Calculated properties

formula; symmetry; system; method; remark; result; lab value
YCu6O8I; Fm-3m; -; r2SCAN; -; "density 6.10 g/cm³; energy above competing phases -3 meV/atom; cohesive energy 4.44 eV/atom; states at Fermi level 0.21 per eV per atom"; -
Cu11Y3; Immm, orthorhombic; (0 0 1)-oriented surface; r2SCAN; -; surface energy 1.39 J/m2; -
MgZn3Te4; I-42m; -; HSE06+D3; -; "computed least direct gap 2.59 eV; computed band gap with spin-orbit coupling 2.28 eV; density 5.30 g/cm³; energy above competing phases 29 meV/atom"; MgZn3Te4 (alloy, F-43m): band gap = 2.4 eV (UV-vis-NIR transmittance)
Cu3BaSi2; Cmcm, orthorhombic; (0 0 1)-oriented surface; r2SCAN; -; surface energy 0.87 J/m2; -
IrZr26P27; Fm-3m, cubic; -; r2SCAN; -; formation energy -1.44 eV/atom; -
CdPd2Mn; I4/mmm, tetragonal; -; r2SCAN; -; "largest atomic moment 4.24 μB; magnetisation 0.00 T; size of the spin polarisation at Fermi level 0.00 %; lead of parallel spins over the best other order -43 meV per magnetic atom"; -
tetragonal YC2; I4/mmm; (110) surface; PBEsol; -; surface energy 0.77 J/m2; -
Nb12CoBi3O36; P1, triclinic; -; r2SCAN; -; "shear modulus 51 GPa; Young's modulus 114 GPa"; -
FePt4; I4/m; (231) surface; r2SCAN; -; work function 5.15 eV; -
hcp barium; -; -; r2SCAN; -; formation energy 0.03 eV/atom; -
columbite-type magnesium niobate; -; -; HSE06; -; "computed least direct gap 5.30 eV; density 5.00 g/cm³; energy above competing phases -43 meV/atom"; optical gap = 4.2 eV (single crystal, 15 K, optical absorption edge), density = 4.99 g/cm³ (magnocolumbite)
Ti2Si; I4/mcm; -; LDA; -; "shear modulus 109 GPa; Young's modulus 266 GPa"; -
Sn4La5; Pnma, orthorhombic; (1 0 1)-oriented surface; r2SCAN; -; surface energy 0.87 J/m2; -
Mn3Ru2Si3; P63/mcm; -; r2SCAN; -; "largest atomic moment 3.47 μB; magnetisation 0.00 T; size of the spin polarisation at Fermi level 0.00 %; lead of parallel spins over the best other order -23 meV per magnetic atom"; -
CrNi2S4; Imma, orthorhombic; (0 0 1)-oriented surface; r2SCAN; -; surface energy 0.74 J/m2; -
SnCdAg2Te4; I-42m, tetragonal; (0 0 1)-oriented surface, sites: 1; RPA, on RPBE's structures; -; adsorption energy of CO in the RPA 0.18 eV; -
Pt2NiCo; P4/mmm, tetragonal; (1 0 2)-oriented surface; r2SCAN; -; surface energy 1.76 J/m2; -
Al2Ge2O7; C2/c, monoclinic; Au_i; r2SCAN, against HSE06's band edges; -; "defect's donor level, below the conduction-band bottom 1.44 eV; defect's deepest level, from the nearer band edge 1.44 eV"; -
calcite-type zinc carbonate; -; -; r2SCAN+rVV10; -; "shear modulus 61 GPa; Young's modulus 160 GPa"; -
orthorhombic zinc germanium nitride; Pna2_1, orthorhombic; (3 2 0)-oriented surface; r2SCAN; may be polar; surface energy 1.99 J/m2; -
Pd5Se8; F-43m; (100) surface; r2SCAN+rVV10; -; work function 5.34 eV; -
fluorite-type Sn2Pt; Fm-3m, cubic; -; LDA; -; "shear modulus 29 GPa; Young's modulus 80 GPa"; -
GaZr4C3; P6_3/mmc, hexagonal; (10-12)-oriented surface; PBEsol; -; surface energy 2.34 J/m2; -
V5Si3N; P6_3/mcm, hexagonal; (0001)-oriented surface; r2SCAN; -; work function 3.73 eV; -